Calculated properties

When a nanosheet of Pd5SnTe2 (No. 139) (2 monolayers) is calculated with TASK (remark: doubtful), the work function φ is 4.31 eV.

When Mg5In (Amm2) is calculated with DFT (r2SCAN), the V/N is 22.5 A^3/atom.

When Si5Ge3SnC (Cm) is calculated with PET-OMAD-S (machine-learned potential), the formation energy is 0.22 eV per atom.

We ran r²SCAN-L on Ca2GaAl (Cmcm) and found that its DOS near E_F (about ±0.4 eV) is 0.600 states/eV per atom.

When Mg4Zr5(1 0 0) (No. 139) (18.8 Å thick film) is calculated with HSE12s, the work function φ is 3.25 eV.

We ran DFT (r2SCAN) on a neutral Ru vacancy (site 3 of 3) in Ru7IrSi8 (Fmmm) (32-atom cell) (remark: doubtful) and found that its DOS near E_F (about ±0.4 eV) is 0.170 states/eV per atom.

We ran hybrid DFT (HSE06) on ordered In0.5Ga0.5N (No. 26) and found that its theoretical E_gap is 1.61 eV. As measured, In0.5Ga0.5N (alloy, wurtzite, P63mc) has a band gap of 1.75 eV (film, 295 K, optical absorption).

We ran DFT (r2SCAN) on Ge replacing Si (Ge_{Si}) in Ca2Pd3Si (No. 166) (sublattice concentration 1/4) and found that its a is 5.605 Å, its lattice parameter c is 12.11 Å, its mean dopant-site bond length (CN = 6) is 2.647 Å and its ΔV_atom/V_atom is 0.703 %.